First-principles data

double perovskite Ca3WO6 by HSE (remark: without LO-TO splitting) -> highest zone-center phonon frequency 830 cm⁻¹ [expt.: highest zone-centre phonon 811 cm⁻¹ (powder, Raman)]
ZrSnSe4 (P-3m1) by rev-vdW-DF2 -> net magnetic moment 0.00 μB per atom
Hf6CN5 (C2/m, #12) by r²SCAN -> net magnetic moment 0.00 μB per atom
Ti3Mn (Immm, #71) by r2SCAN+DMFT at 600 K with a fixed double counting (remark: with mostly assumed scattering) -> paramagnet's electronic thermal conductivity at 600 K by DMFT 26.7 W/(m K)
BaSrFe4O8 (P-31m, #162), gap: HSE06, wavelength: 589, thickness: 200 by r2SCAN+U with independent particles and HSE06's gap, where absorption reaches 1 per μm -> photon energy at which absorption reaches 1 per μm 4.76 eV
CaTi2O4 (Cmcm, #63) by r²SCAN -> width of the clear window above the lowest plasmon 2.27 eV, width of the hyperbolic range of photon energy 1.20 eV, chroma C* 18, lightness L* 63, redness a* 5, yellowness b* 17
La2YIr (Pnma, #62) by r2SCAN, from the optical spectrum -> plasma energy of the free electrons 2.03 eV
(001) La5As4Br surface (I4/m, #87) by r2SCAN+rVV10 -> surface energy 0.74 J/m²
Sr3Ni4Zn4 (I-43m, #217) by r²SCAN -> width of the hyperbolic range of photon energy 0.00 eV, chroma C* 7, lightness L* 78.3, redness a* 0.00, yellowness b* 7, least plasma energy over polarisations 3.20 eV
NaNiCo3O8 (C2/m, #12) by r2SCAN+U -> formation energy -1.09 eV per atom
(20-1) PbCu2CdTe3S surface (Cm, #8) by r2SCAN+rVV10 -> surface energy 0.41 J/m²
Ta2Ru (I4/mmm), (116) surface by r²SCAN -> surface energy 2.78 J/m²